orthorhombic NiAg5 (Cmmm, No. 65) ((001) biaxial strain, ε = +1.5%) was studied in MACE-MPA-0 (machine-learned potential), where its V/N equals 17 A^3/atom.
Within PBEsol, orthorhombic LiSi2P3 (Imm2, No. 44) is found to have a V/N of 19 A^3/atom.
Within PBEsol, trigonal Ba3FeBi2O9 (P-3m1, No. 164) (at a pressure of 1.5 GPa) is found to have a V/N of 15 A^3/atom.
Within MS-PBEl, trigonal discandium carbide (Sc2C) (P-3m1, No. 164) ((0001) biaxial strain, ε = +0.5%) is found to have a V/N of 19 A^3/atom.
Within PBEsol, tetragonal BaMnCoP2 (I-4m2, No. 119) is found to have a V/N of 17 A^3/atom.
Zn2SnSe4 (I-4) was studied in LDA, where its V/N equals 24 A^3/atom.
trigonal ordered Ga0.75Al0.25N (P3m1, No. 156) ((0001) biaxial strain, ε = -1.2%) was studied in vdW-DF3-opt2, where its V/N equals 11 A^3/atom.
Experimentally, GdAlO3 (Pnma) has a volume of 10.38 Å³/atom (295 K, diffraction). Within r2SCAN, rhombohedral gadolinium aluminate (GdAlO3) (R-3c, No. 167) is found to have a V/N of 10 A^3/atom.
Within r2SCAN, Heusler MnRu2Sn (remark: not the ground state) is found to have a V/N of 15 A^3/atom.
tetragonal AgHgAsO4 (I-4, No. 82) was studied in HSE06, where its V/N equals 18 A^3/atom.
Within PET-MAD-S 1.6 (machine-learned potential), tetragonal beryllium sulfide (BeS) (P42/mnm, No. 136) ((001) biaxial strain, ε = +4.5%) is found to have a V/N of 16 A^3/atom.
Experiment gives YSi2 (P6/mmm) a volume of 17.53 Å³/atom (diffraction). hexagonal yttrium disilicide (YSi2) (P6/mmm, No. 191) was studied in PBEsol, where its V/N equals 19 A^3/atom.
monoclinic ordered Si0.5Ge0.5SSe (C2/m, No. 12) was studied in LDA, where its V/N equals 20 A^3/atom.
Measurements on unstrained NiWO4 (P2/c) find a volume of 10.65 Å³/atom (diffraction). NiWO4 (P2/c) (+1.5% biaxial strain in the (100) plane) was studied in r2SCAN (remark: not the ground state), where its V/N equals 11 A^3/atom.
In the lab, YTaO4 (P2/c) at ambient pressure shows a volume of 12.25 Å³/atom (diffraction). Within MACE-MPA-0 (machine-learned potential), M-yttrium tantalate (at a pressure of 4.5 GPa) is found to have a V/N of 12 A^3/atom.
As measured, unstrained Ag (P63/mmc) has a volume of 17.81 Å³/atom (diffraction). Within HSEsol, 2H-silver ((11-20) biaxial strain, ε = -1%) is found to have a V/N of 17 A^3/atom.